Computed values

GAM predicts that ordered Sn0.8Ge0.2Se (No. 166) has a frequency of the lowest Γ-point optical mode (negative values denote imaginary frequencies) of -103.4 1/cm.
DFT (PBEsol) predicts that ZrTa3Ge2 (Fmm2) has a frequency of the lowest Γ-point optical mode (negative values denote imaginary frequencies) of 92.20 1/cm, an e-ph coupling constant of 0.427 and an electronic mean free path ℓ at 300 K of 4.228 nm.
When GeO2 (P42/mnm) is measured, the electronic permittivity is 4.4 (along c). When GeO2 (hexagonal, P3121) is measured, the size of the birefringence is 0.04. When GeO2 (quartz, P3121) is measured, the refractive index is 1.735. DFT (r2SCAN) predicts that α-cristobalite GeO2 (No. 92) has a frequency of the lowest Γ-point optical mode (negative values denote imaginary frequencies) of 71.52 1/cm, an average high-frequency dielectric constant of 2.776, a long-wavelength index of refraction (isotropic average) of 1.666 and a Δn (n_e − n_o) of -0.005.
DFT (PBEsol) predicts that the barium strontium tungsten oxide Ba2SrW2O9 (No. 166) (sheared by +3.38% between the [1-100] and [0001] axes) has a frequency of the lowest Γ-point optical mode (negative values denote imaginary frequencies) of -31.65 1/cm, an average high-frequency dielectric constant of 4.932 and a long-wavelength index of refraction (isotropic average) of 2.221.
MACE-MPA-0 (machine-learned potential) gives the vanadium zirconium titanium nitride VZr2TiN4 (No. 65) a frequency of the lowest Γ-point optical mode (negative values denote imaginary frequencies) of -73.54 1/cm.
DFT (PBEsol) predicts that RhAsTe (No. 198) has a frequency of the lowest Γ-point optical mode (negative values denote imaginary frequencies) of 98.80 1/cm and a Δn (n_e − n_o) of 0.000.
DFT (PBEsol) predicts that the potassium sodium iridium fluoride K2NaIrF6 (No. 225) has a frequency of the lowest Γ-point optical mode (negative values denote imaginary frequencies) of -64.21 1/cm.
DFT (PBEsol) gives LiCdSBr (No. 156) a frequency of the lowest Γ-point optical mode (negative values denote imaginary frequencies) of 43.30 1/cm, an average high-frequency dielectric constant of 4.387, an orientation-averaged phonon thermal conductivity at 300 K of 5.084 W/m-K, a lattice thermal conductivity κ_⊥ (normal to c) at 300 K of 5.546 W/m-K, a c-axis component of the lattice thermal conductivity tensor at 300 K of 4.162 W/m-K and a mean phonon thermal conductivity κ_ph at 300 K, excluding phonon-isotope scattering of 5.168 W/m-K.
DFT (PBEsol) predicts that Ba2Rh (P-3m1) (on the lattice of Ba2Au) has a frequency of the lowest Γ-point optical mode (negative values denote imaginary frequencies) of 35.88 1/cm, a phonon resistivity ρ_ph perpendicular to c at T = 300 K of 46.30 μΩ cm, a c-axis electron-phonon resistivity at 300 K of 49.29 μΩ cm, an e-ph coupling constant of 0.306 and an electronic mean free path ℓ at 300 K of 6.074 nm.
PET-OMAD-S (machine-learned potential) gives Ga3Al2P3N2 (R3m) a frequency of the lowest Γ-point optical mode (negative values denote imaginary frequencies) of 58.87 1/cm.
AM05 predicts that Rb2CdF2Cl2 (No. 139) (under 4.5 GPa pressure) has a frequency of the lowest Γ-point optical mode (negative values denote imaginary frequencies) of 52.68 1/cm.
DFT (r2SCAN) gives intermetallic BaPdAlIn (No. 160) a frequency of the lowest Γ-point optical mode (negative values denote imaginary frequencies) of 69.50 1/cm.